Simulation summary

Q: What does GFN1-xTB (tight binding) give for Ti₃NbC₄ (P-43m, No. 215)?
A: The wavenumber of the lowest-lying optical phonon at the Brillouin zone centre (negative if imaginary) is 122.7 cm-1.

Task: estimate the PBE+SOC result for a 2D slab of CdZnF₄ (+3.6% uniaxial strain along a shortest lattice vector).
Answer: electron affinity (EA) 4.65 eV

Q: What does DFT (r2SCAN) give for LiSbS₂ (I4₁/amd, No. 141)?
A: The total energy with respect to the P3m1 structure is -93.53 meV/atom.

Task: estimate the PET-OMAD-S (machine-learned potential) result for Ag₂O (Fm-3m, No. 225) (on the lattice of Na2O).
Answer: elastic stiffness constant C11 179.9 GPa, elastic stiffness constant C12 116.3 GPa and elastic stiffness constant C44 -1.86 GPa

Q: What does PET-OMAD-S (machine-learned potential) give for omega-Ti (+0.5% uniaxial strain along [11-20]) (remark: without LO-TO splitting)?
A: The highest phonon wavenumber at q = 0 (without LO–TO splitting) is 205 cm-1.

Q: What does GLLB-SC give for CdZnSeTe (R3m, No. 160)?
A: The theoretical direct band gap is 1.308 eV.

Task: estimate the PBE+D3(BJ) result for ScB5N6 (P3m1).
Answer: atomic volume 10.5 Å^3/atom

Q: What does DFT (r2SCAN) give for MoSi₃C₄ (P3m1, No. 156)?
A: The atomic volume is 11.0 Å^3/atom.

Q: What does SCAN give for Co4InBi (P-6m2)?
A: The density of states within about 0.2 eV of the Fermi energy is 1.415 states/eV per atom, the degree of spin polarisation around E_F is -77.78 % and the largest local magnetic moment (spin contribution) is 1.758 Bohr magnetons.

Task: estimate the DFT-PBE result for WGePbO₆ (P2, No. 3) (on the lattice of ZrGePbO6) (remark: doubtful).
Answer: directionally averaged hole effective mass (harmonic mean) 2.462 mₑ

Task: estimate the DFT-PBEsol result for 2H-SiC (-1% biaxial strain in the (0001) plane).
Answer: strain energy per atom 4.020 meV/atom and mean biaxial stress (tension positive) -6.270 GPa

Q: What does DFT (r2SCAN) give for CdSnZnO3 (Pmm2)?
A: The a-axis lattice constant is 3.560 Å, the b is 11.78 Å, the length of lattice vector c is 4.966 Å, the theoretical density is 5.493 g/cm³ and the avg. NN distance r_NN is 2.020 Å.

Q: What does WC give for In2Au3Sn2 (C2/m) (remark: doubtful: it includes the strain energy of another functional's geometry)?
A: The formation energy from the elements is -0.14 eV/atom.

Q: What does DFT (LDA) give for Cd₆SeSTe₄ (P3, No. 143)?
A: The formation energy from the elements is -0.42 eV/atom.

Q: What does DFT-PBEsol give for AuCo₃In₄ (P3m1, No. 156)?
A: The formation energy from the elements is 0.27 eV/atom.

Q: What does GFN1-xTB (tight binding) give for In2Ga3AlN6 (Cm) (-1.5% biaxial strain in the (100) plane)?
A: The strain energy per atom is 3.632 meV/atom and the mean biaxial stress (tension positive) is -2.807 GPa.

Q: What does PET-OMAD-S+D3(BJ) (machine-learned potential) give for MgZnO₂ (P3m1, No. 156) (-2% biaxial strain in the (10-10) plane)?
A: The atomic volume is 11.4 Å^3/atom.

Task: estimate the WC result for a 2D slab of ZrSnS₄ (+0.75% uniaxial strain in its plane, at right angles to a shortest lattice vector).
Answer: theoretical bandgap energy 0.19 eV

Q: What does GLLB-SC give for SnGe₂Si₃N₈ (C2/m, No. 12)?
A: The directionally averaged hole effective mass (harmonic mean) is 0.759 mₑ.

Task: estimate the DFT-PBE result for Gd3CeO4 (Amm2) (at 5 GPa).
Answer: a-axis lattice constant 3.768 Å, b 7.545 Å, length of lattice vector c 10.66 Å, theoretical density 7.403 g/cm³, avg. NN distance r_NN 2.300 Å and d_min(Ce–first shell) 2.287 Å

Q: What does EAM (force field) give for CuAl₅ (R-3c, No. 167)?
A: The elastic stiffness constant C44 is 27.39 GPa.

Q: What does PBE+D2 give for FeCl2 (C2/m) (remark: not the ground state)?
A: The total magnetic moment per atom is 0.00 μB/atom.
Measurements on FeCl2 (R-3m) find a saturation moment per atom of 1.467 μB (single crystal, in a saturating field, 4.2 K, saturation magnetisation above the metamagnetic transition).

Q: What does DFT-PBE give for NaLiSbNbS₆ (R3, No. 146) (+3% uniaxial strain along [0001])?
A: The strain energy per atom is 1.530 meV/atom and the longitudinal stress in uniaxial tension (+) or compression (−) is 0.703 GPa.

Q: What does rev-vdW-DF2 give for GeSc2Te4 (R3m)?
A: The density of states within about 0.2 eV of the Fermi energy is 0.228 states/eV per atom.